| Formula | Symmetry | System | Theory | Remark | Result | measured |
|---|---|---|---|---|---|---|
| Cd6STe5 | C222 | neutral Cd vacancy (next to 4 Te), 24-atom cell | SCAN | doubtful: the moment doesn't fit the electron count, so bands are partly filled on this k-mesh | total magnetization of the cell 1.222 μB; largest on-site spin moment 0.159 μB | - |
| BaAg2Bi2 | P21/m | - | GGA-PBEsol | without LO-TO splitting | highest-frequency Γ mode without LO–TO splitting 140 cm⁻¹ | - |
| La6HfSc2 | Immm | - | GGA-PBEsol | - | formation enthalpy 0.1 eV atom⁻¹ | - |
| IrIn6 | P4/mmm | Mg substituting for In (site 1 of 3), 1 in 24 | r²SCAN | - | substitutional energy -0.4 eV | - |
| LuO2 | C2/m | - | HSE | - | length of lattice vector a 6.771 Å; unit cell dimension b 3.587 Å; c-axis lattice parameter 6.061 Å | - |
| CaB2SnO6 | R-3 | neutral H interstitial, 40-atom cell, from the pure elements | MS0 | doubtful: it includes the strain energy of another functional's geometry | energy of formation 2.3 eV | - |
| CsAuSe₃ | C2/c | (001) facet, film thickness 7.1 Å | HSE | - | surface energy γ 0.1 J m-2 | - |
| Ga₃AlAs₄ | P3m1 | (112̄0) facet, film thickness 10.0 Å | r²SCAN | - | average distance from each atom to its closest neighbor 2.431 Å; separation of the film's two opposite outermost atomic planes 8.398 Å; min. internuclear distance 2.394 Å | - |
| Ca₃Zr₃Te₃S₂O₁₆ | P1 | near configuration | rev-vdW-DF2 | doubtful | computed max. energy gap near E_F 1.061 eV | - |
| Ag₂S | P2₁2₁2₁ | (100) facet, film thickness 8.8 Å | HISS | - | computed VBM–CBM gap 2.7 eV | bulk Ag2S (monoclinic phase I (distorted anti-PbCl2 type), P21/c): band gap 0.9 eV (synchrotron IR transmission) |
| Ca₂Au₂Al | C2/c | (100) facet, film thickness 14.8 Å | HSE | - | near-Fermi-level density of states (DOS, window half-width ≈ 0.2 eV) 0.412 states/eV per atom | - |
| NbRu₃Si₂ | P4/mmm | - | GGA-PBEsol | doubtful | near-Fermi-level density of states (DOS, window half-width ≈ 0.4 eV) 0.536 states/eV per atom | - |
| Cs₄RhO₄ | C2/m | (010) facet, film thickness 13.2 Å | HSE | - | net spin moment 0.3 μ_B/atom | - |
| Mg4Zn2Cd2TeSSe6 | Cm | - | GGA-PBEsol | - | directionally averaged hole effective mass (harmonic mean) 0.790 m_0; energy of mixing ΔE_mix (reference states: Mg₂ZnCdSSe₃ and Mg₂ZnCdTeSe₃, both in space group Cm) 1.589 meV per atom | - |
| VRuTe₃ | R3̄ | - | GGA-PBEsol | - | formation enthalpy -0.2 eV atom⁻¹ | - |
| KGeO₆I | P312 | (112̄0) facet, film thickness 10.1 Å | r2SCAN+rVV10 | - | surface energy γ 1.1 J m-2 | - |
| FeRh₄Si₂ | R3̄m | (0001) facet, film thickness 13.3 Å | r²SCAN | - | near-Fermi-level density of states (DOS, window half-width ≈ 0.2 eV) 0.477 states/eV per atom; electron spin polarization in an energy window around E_F -35.99 %; largest on-site spin moment 3.307 μB | - |
| PtPd₃Ni₄ | I4/mmm | - | GGA-PBEsol | - | compression modulus 221 GPa | - |
| WMo5N3 | P3m1 | neutral N vacancy (site 3 of 3), 36-atom cell | r²SCAN | - | average nearest-neighbor outward relaxation at the defect site -0.098 Å; largest displacement magnitude among host-lattice atoms 0.108 Å | - |
| ScV₄Ru₅ | P4/mmm | - | r²SCAN | - | volume per atom 14 Å³ per atom | - |
| RbPt₂S₃ | R3̄m | - | LDA | doubtful: it includes the strain energy of another functional's geometry | formation enthalpy -0.8 eV atom⁻¹ | - |
| Nb₅Sn | Cmmm | (100) facet, film thickness 4.6 Å | r²SCAN | - | average distance from each atom to its closest neighbor 2.737 Å; separation of the film's two opposite outermost atomic planes 2.426 Å; min. internuclear distance 2.683 Å | - |
| LaTlI | - | Ra-for-La substitution (Ra(La)) in a sheet, on 1 of 8 sublattice sites | HSE | doubtful: a reported test of magnetic order or of stability may not show what is said of it | substitutional energy 0.4 eV | - |
| Nb₅Ni | - | (010)-oriented film, thickness ≈ 13 Å, indexed as {110} in the underlying cubic cell, V substituted for the outermost Nb | HSE | - | near-Fermi-level density of states (DOS, window half-width ≈ 0.2 eV) 1.019 states/eV per atom | - |